| formula | space group | system | functional | remark | result | observed |
|---|---|---|---|---|---|---|
| bcc iron | - | (001)-oriented surface, slab thickness = 14.2 Å | PBEsol | doubtful: it includes the strain energy of another functional's geometry | surface energy per unit area 3.03 J m-2 | Fe (α (bcc), Im-3m): mean surface energy = 2.2 J/m² |
| Sn2Ge2Se3S5 | - | sheet | PBEsol | - | harmonic mean of the directional hole effective masses 0.353 mₑ; mixing energy relative to isostructural SnGeSe₄ and SnGeS₄ sheets -0.875 meV per atom | - |
| Ti6C5N | C2/m | - | LDA | - | volume per atom 9.6 Å3/atom | - |
| 3C-silicon carbide | - | (110)-oriented surface, slab thickness 10.8 Å, H-passivated | HSE06@PBE | - | ionization potential 5.67 eV | - |
| In₂AlGaS₆ | R3, no. 146 | lead dopant on an indium site (site 1 of 2), 1 of 6 replaced | revPBE | doubtful | total spin magnetic moment of the cell 0.245 μB; max. atomic spin moment ms 0.034 μB | - |
| PtTe | R3̄m, no. 166 | - | SevenNet-l3i5 (machine-learned potential) | - | volume per atom 23.7 Å3/atom | volume = 22.65 Å³/atom (diffraction) |
| 1T-platinum ditelluride | - | - | PBEsol | - | density of electronic states g(E) within roughly 0.4 eV on either side of the Fermi level 0.380 states/eV per atom | - |
| RbKSe₃ | P1, no. 1 | tellurium dopant on a selenium site (site 2 of 4), 1 of 18 replaced | PBEsol | - | unit-cell edge length a 6.596 Å; b lattice parameter 6.593 Å; lattice constant c 7.594 Å; average distance from the dopant site to its nearest neighbor 2.633 Å; ΔV_atom/V_atom 1.628 % | - |
| Hf₄N₃ | R3m, no. 160 | - | PBE | - | density of electronic states g(E) within roughly 0.2 eV on either side of the Fermi level 0.624 states/eV per atom | - |
| ScNb2VB4 | Amm2 | - | MACE-MPA-0 (machine-learned potential) | - | volume per atom 11.1 Å3/atom | - |
| Ir₃Rh | C2/m, no. 12 | (010)-oriented surface, slab thickness = 5.4 Å | r2SCAN | - | density of electronic states g(E) within roughly 0.2 eV on either side of the Fermi level 1.794 states/eV per atom | - |
| TiNiGe₂ | Pmn2₁, no. 31 | (100)-oriented surface, slab thickness = 9.8 Å | PBE | - | mean nearest-neighbour (NN) spacing 2.482 Å; vertical distance between the film's topmost and bottommost nuclei 8.015 Å; min. internuclear distance 2.365 Å | - |
| gamma-silicon nitride | - | - | PET-MAD-S 1.6 (machine-learned potential) | - | enthalpy of formation -1.14 eV per atom | formation enthalpy = -776 kJ/mol (powder, oxide melt drop solution calorimetry) |
| arsenopyrite-type cobalt diantimonide | - | (001)-oriented surface, slab thickness = 8.8 Å | PBE | - | density of electronic states g(E) within roughly 0.2 eV on either side of the Fermi level 0.835 states/eV per atom | - |
| CdZn | P6̄m2, no. 187 | (112̄0)-oriented surface, slab thickness = 5.8 Å | PBE | - | mean nearest-neighbour (NN) spacing 2.705 Å; vertical distance between the film's topmost and bottommost nuclei 4.439 Å; min. internuclear distance 2.584 Å | - |
| IrCo₃Si₄ | R3, no. 146 | neutral silicon-on-iridium antisite, 32 atoms per supercell | PBE | - | avg. 1NN radial relaxation around the defect (+ outward, − inward) -0.050 Å; maximum host-atom displacement 0.206 Å | - |
| Hf₄TiN₅ | I4/mmm, no. 139 | (110)-oriented surface, slab thickness = 8.9 Å | PBEsol | - | density of electronic states g(E) within roughly 0.2 eV on either side of the Fermi level 0.442 states/eV per atom | - |
| CoAg3 | Pm-3m | - | WC | doubtful: it includes the strain energy of another functional's geometry | enthalpy of mixing ΔH_mix with respect to pure Fm3̄m silver and Fm3̄m cobalt 389.7 meV per atom | - |
| WMoTe₄ | P2₁/m, no. 11 | neutral vacancy on the tellurium sublattice (site 4 of 4), 24 atoms per supercell | PBE+D3(BJ) | - | avg. 1NN radial relaxation around the defect (+ outward, − inward) 0.094 Å; maximum host-atom displacement 0.141 Å | - |
| Cd₂Zn₄Se₃Te₃ | P3m1, no. 156 | - | PBEsol | - | unit-cell edge length a 4.239 Å; lattice constant c 20.91 Å | - |
| La2ScFeO6 | P-6m2 | (11-20) surface, 7.6 Å film | r2SCAN+rVV10 | not the ground state | ionization potential 3.79 eV | - |
| MgScGaO₄ | R3m, no. 160 | - | PBE | - | average electron effective mass 0.41 mₑ | - |
| Zn₂SO | P4/mmm, no. 123 | - | AM05 | doubtful: the cell and its end members may not have kept one structure | formation energy referenced to the Fm3̄m phases of ZnO and ZnS 255.2 meV per atom | - |
| In2Ga2P3Sb | Cmm2 | neutral In vacancy, 32-atom cell, from the pure elements | PBEsol | - | defect formation energy 2.57 eV | - |